DFT results

We ran HSEsol on Ni12AlBi3 (P4/mmm) and found that its volume is 12.4 Å³/atom.

When O (Cmcm) is calculated with rev-vdW-DF2, the volume is 11.7 Å³/atom.

We ran MACE-MPA-0 (machine-learned potential) on MoB (I41/amd) (-3% uniaxial strain along [001]) and found that its volume is 10.3 Å³/atom. As measured, unstrained MoB (I41/amd) has a volume of 10.23 Å³/atom (diffraction).

We ran MACE-MPA-0 (machine-learned potential) on CaSnZn2O4 (Pmm2) and found that its volume is 16.9 Å³/atom.

When HfPd2Se6 (C2/m) is calculated with rVV10, the volume is 23.9 Å³/atom.

When Zr2HfS2Se4 (P3m1) is calculated with rVV10, the volume is 24.9 Å³/atom.

We ran SevenNet-l3i5 (machine-learned potential) on PdCoNi4 (Pmmm) and found that its volume is 11.6 Å³/atom.

We ran r²SCAN+D3(BJ) on CH3Cl3Sn (Pnma) (under an applied pressure of 1 GPa) and found that its volume is 17.7 Å³/atom. Experimentally, CH3Cl3Sn (Pnma) at ambient pressure has a volume of 20.38 Å³/atom (293 K, diffraction).